DFT results

compound  symmetry  case  functional  remark  result  expt.
samarium nickel germanide (SmNi₂Ge₂)  I4/mmm  spin-orbit: if heavy  linear response in r²SCAN  -  electron-phonon coupling strength 0.47  -
Ti6VIr5  Cmmm  (100) surface  DFT-r2SCAN  -  work function 4.5 eV  -
AsCu₃S₂Se₂  Pmn2₁  -  DFT-r2SCAN  -  V/N 20 Å³/atom  -
intermetallic Ta₃MnFe₈  R3m  -  DFT-r2SCAN  -  calculated band gap 0.0 eV  -
intermetallic TaPt  P4/mmm  -  Ziman's formula (on r²SCAN's electron-phonon coupling, with PBEsol's spin-orbit correction)  -  temperature coefficient of the phonon-limited resistivity at room temperature (r2SCAN, with any spin-orbit correction) 0.356 % per K  -
Ag₂GeMgS₄  Pc  temperature: 900, bands: hse06, carriers: electrons, doping: 19  AMSET without the carriers' screening of phonons (r²SCAN's bands fitted to HSE06's, with spin-orbit coupling)  -  AMSET thermopower at n = 10¹⁹ cm⁻³ and T = 900 K -257 μV K⁻¹; peak n-type thermoelectric power factor S²σ at 900 K from AMSET 4.3 μW/(cm K²); n-type PF_max at 900 K (AMSET, best axis) 4.6 μW/(cm K²); ratio of the maximum n-type power factor along the best axis to the worst-axis power factor at the same carrier concentration (AMSET, 900 K) 1.2; peak dimensionless figure of merit for electron carriers at 900 K with an assumed phonon thermal conductivity κph 0.32  -
Li2Ni5O9  P1  (10-1) surface  DFT-r2SCAN  -  surface energy σ 0.9 J m-2  -
scandium aluminum nitride (ScAl₇N₈)  Cm  -  r²SCAN+rVV10  -  density 3.32 g/cc; E_hull (compound itself excluded from the hull) 88 meV/atom; crystal binding energy relative to isolated atoms 5.96 eV atom⁻¹  -
B₂GeO₆Sr  R3̄  -  a photodiode's simulation (drift-diffusion, with HSE06's gap and AMSET on r²SCAN's bands)  for evenly absorbed light, since the calculation absorbs none  photodetector bandwidth 0.17 GHz; photodiode saturation current density 44.4 A/cm²  -
Sc2GeI2  R-3m  -  r²SCAN+rVV10  -  net magnetic moment μ 0.0 Bohr magnetons per atom  -
alpha-Si3N4  P31c  temperature: 300, grain: 20  DFT-PBEsol  -  κ_lat,c (300 K, BTE, PBEsol) 142.68 W/m·K  thermal conductivity = 59 W/(m K) (300 K)
intermetallic ScZrTcRu  F4̄3m  -  DFT-PBEsol  -  net magnetic moment μ 0.0 Bohr magnetons per atom  -
rocksalt InTe  -  -  r²SCAN+rVV10, for the best-conducting or the mean polarisation  -  photon energy for an interband contribution of 1 to the imaginary permittivity (light polarized along the best-conducting direction or polarization-averaged) 1.74 eV; lowest plasmon energy for the electric field along the most conductive direction or averaged over directions 1.63 eV  -
Gd2Mo4O15  P-1  -  HSE06, on the structure from r²SCAN+U, of the electrons alone, at long wavelengths  -  double refraction 0.081; refractive index (RI) 1.908  -
silver tin chloride (Ag₂SnCl₆)  R3̄  -  DFT-HSE06  -  formation enthalpy -0.9 eV atom⁻¹  -
strontium yttrium scandium telluride (SrYScTe₄)  Pnma  -  r²SCAN, at 300 K with vibrations  -  phonon-corrected volume V at room temperature from the r2SCAN meta-GGA 33.32 Å³/atom  -
AgCdCuSe₄Si  I4̄  -  derived from AMSET without the carriers' screening of phonons (r²SCAN's bands fitted to HSE06's, with spin-orbit coupling), and from the phonons' Boltzmann equation (r²SCAN)  -  peak p-type ZT at room temperature with the calculated lattice thermal conductivity 0.169  -
Cu₂In₂S₃Te  C2  -  Boltzmann equation in r²SCAN  -  relative coherence contribution to the lattice thermal conductivity at room temperature (r2SCAN) 1.51 %; anisotropy factor κ_lat(max)/κ_lat(min) at room temperature from the BTE with the r2SCAN meta-GGA 1.11; smallest principal value of the lattice thermal conductivity tensor at room temperature from the Boltzmann transport equation with r²SCAN 6.00 W/m·K; average frequency-normalised phonon broadening at room temperature at the r2SCAN level 2.6 %; average lattice thermal conductivity at room temperature from the Boltzmann transport equation with r2SCAN 6.28 W/m·K  -
calcium vanadium oxide (CaVO₂)  I4₁/amd  -  DFT-r2SCAN  -  V/N 12 Å³/atom  -
rhodium iridium boride (RhIrB)  Pnma  (201) face  DFT-r2SCAN  -  work function 5.0 eV  -
SrCoGe3  I4mm  compare: mixture  DFT-PBEsol  -  volume calculated with the PBEsol functional 18.35 Å³/atom; PBEsol formation energy -0.475 eV atom⁻¹  -
niobium vanadium carbide (NbV₂C)  C2/m  -  DFT-r2SCAN  -  vF (rms) 3.36 10⁵ m/s  -
intermetallic SrAg₄Cd  P6̄m2  -  DFT-PBEsol  -  net magnetic moment μ 0.0 Bohr magnetons per atom  -
AsHgSbSn₃  P2₁/m  (101) face  r²SCAN+rVV10  -  work function 4.5 eV  -
In₄P₃Sb  P4̄3m  -  r²SCAN+rVV10  -  formation enthalpy -0.3 eV atom⁻¹  -
BLaO₆W  P2₁  -  DFT-HSE06  -  phonon thermal conductivity along a at room temperature from the BTE with HSE06 force constants 1.74 W/m·K; κ_lat along the b axis at room temperature from the phonon Boltzmann equation in HSE06 4.16 W/m·K; component of the lattice thermal conductivity tensor along c at room temperature (DFT-HSE06, BTE) 1.45 W/m·K; mean free path above which phonons carry half of the heat at room temperature (Boltzmann transport, HSE06) 3.8 nm; mean phonon thermal conductivity κph at room temperature for isotopically pure material (Boltzmann transport, HSE06) 2.50 W/m·K; four-phonon scattering fraction for heat-carrying phonons at room temperature (BTE, HSE06) 10.1 %  -
indium tin antimonide (InSnSb)  P3m1  -  r²SCAN+rVV10  -  bulk elastic modulus 43 GPa  -
MnO₆SbSr₂  I4/m  -  DFT-r2SCAN  -  V/N 12 Å³/atom  -
MgCdSn2P4  I-4  -  PBEsol, with the gap widened to HSE06's  -  electronic dielectric constant with a scissor shift to the HSE06 band gap 9.0; static dielectric constant with the band gap corrected to the HSE06 value 11.6  -
iron gallium germanide (Fe₈Ga₂Ge)  C2/m  -  DFT-r2SCAN  -  density 8.04 g/cc; E_hull (compound itself excluded from the hull) 44 meV/atom; crystal binding energy relative to isolated atoms 4.33 eV atom⁻¹; N(EF) 0.48 per eV per atom  -
Ag2HgSiTeS3  Cm  -  DFT-HSE06  -  calculated band gap 1.1 eV  -
YFeAl4  P21/m  -  DFT-r2SCAN  -  net magnetic moment μ 0.0 Bohr magnetons per atom  -